Compound, Space group, Theory, Bulk modulus [GPa], experiment
K₈Zr₁₈N₂₇, "P-3m1, no. 164", r²SCAN, 129, -
Pt2Ga3, P-3m1, r²SCAN, 148, -
Ti₂MnCu₂Cd₂, "I4/mmm, no. 139", r²SCAN, 118, -
Cs4MgCd5Te2S6, P21, r²SCAN+rVV10, 25, -
Lu₄Rh₇Ge₆, "Im-3m, no. 229", r²SCAN, 156, -
AgAlGe2Se4, P21/c, r²SCAN+rVV10, 37, -
ZnInSb₂Se₄S₂, "P2₁/m, no. 11", r²SCAN+rVV10, 38, -
Ta₂FeNiGe₂, "Pmn2₁, no. 31", r²SCAN, 200, -
Sr₈O₇(O₂), "C2/c, no. 15", r²SCAN, 89, -
wurtzite aluminum phosphide, "P6₃mc, no. 186", r²SCAN+rVV10, 92, AlP (F-43m): bulk modulus = 95 GPa
La₃Pd₂, "R-3, no. 148", r²SCAN, 53, -
ordered InAs₀.₁₂₅P₀.₈₇₅, "F-43m, no. 216", r²SCAN+rVV10, 69, -
Li2Fe2Mo3O12, Pbcn, r²SCAN+U, 63, -
K₃BaTa₂W₂O₁₂, "Pn-3m, no. 224", r²SCAN, 212, -
SrCaNi₂B₂N₂, "P2₁/m, no. 11", r²SCAN+rVV10, 130, -
Y7V8O24, Cm, r²SCAN, 193, -
monoclinic Pt₃Si, -, r²SCAN, 219, -
ScNi₃, "P6₃/mmc, no. 194", r²SCAN, 154, -
ScWMn₂, "Fm-3m, no. 225", PBEsol, 212, -
NiRuSb₆, "Pn-3, no. 201", r²SCAN, 91, -
Zn6O5F2, I-4m2, r²SCAN, 80, -
Sc₁₅Ga₅Sn₄, "Cmcm, no. 63", r²SCAN, 76, -
Ni12Pt12Si22BAs, P1, r²SCAN, 185, -
Li₂MgNi, "F-43m, no. 216", r²SCAN, 45, -
Ba2Mg2Bi3, C2/m, r²SCAN+rVV10, 34, -
C₁₆H₁₇O₂N, "P2₁, no. 4", r²SCAN+D4, 11, -
LaRuOsSi₂, "Cmme, no. 67", r²SCAN, 133, -
Lu₅Sc₂NbSn₁₆, "P-1, no. 2", r²SCAN, 70, -
cubic germanium telluride, -, r²SCAN, 52, GeTe (R3m): bulk modulus = 36.7 GPa (resonant ultrasound spectroscopy at room temperature)
HfSiSe (hafnium silicon selenide), "P4/nmm, no. 129", r²SCAN, 50, -
WNi₁₀Cu₆Al, "Pmm2, no. 25", r²SCAN, 204, -
GeVO₄, "I4₁md, no. 109", r²SCAN+U, 259, -